Cu<sub>4</sub>CoI<sub>5</sub> (P1) | r2SCAN meta-GGA | mass per unit volume 5.75 g/cm^3 | formation energy with respect to competing phases 105 meV per atom | E<sub>coh</sub> 2.77 eV/atom
HgSb<sub>2</sub>O<sub>6</sub> (P-31m) | the study of doping limits (r²SCAN, against HSE06's band edges) | p-type doping limit relative to the valence band maximum 2.01 eV | n-type doping limit below the conduction band minimum -1.22 eV
Al<sub>4</sub>BiSb<sub>3</sub> (I-42m) | r²SCAN+rVV10 | shear modulus G 31 GPa | elastic modulus (E) 77 GPa
CuZnI3 (C2221) | r²SCAN+rVV10 | net magnetic moment μ 0.0 μB/atom
samarium scandium oxide (Pnma) | HSE06 hybrid DFT (remark: 4f levels left out) | calculated smallest direct band-gap energy E<sub>g</sub>,dir 6.23 eV | calculated band gap with SOC 6.21 eV; vs measured: SmScO3 (Pnma): band gap = 5.55 eV (film, ellipsometry)
quaternary Heusler MnCoRhSn | r2SCAN meta-GGA | ΔH<sub>f</sub> -0.4 eV/atom
CsTa2O5F (Pna21) | r2SCAN meta-GGA | ΔH<sub>f</sub> -3.2 eV/atom
Y<sub>2</sub>MgHfS<sub>6</sub> (110) surface (P2<sub>1</sub>/c) | r2SCAN meta-GGA | surface energy 0.7 J/m^2
CeThO<sub>4</sub> (I4<sub>1</sub>/amd) | r2SCAN meta-GGA | bulk modulus B 194 GPa
PtCu (Fd-3m) | r2SCAN meta-GGA | bulk modulus B 217 GPa
Mn<sub>2</sub>AsTe (10-11) surface (P-6m2), slab: large | BEEF-vdW, on RPBE's structures | O adsorption energy (BEEF-vdW) 0.82 eV
Ca2NiCuAs2 (P-6m2), (10-12) surface | r2SCAN meta-GGA (remark: on the NiAs side of (10−12), next to Ca and Ni) | adsorption energy ΔE<sub>ads</sub> of CH<sub>4</sub> dissociated into neighboring fragments, calculated with r2SCAN -0.11 eV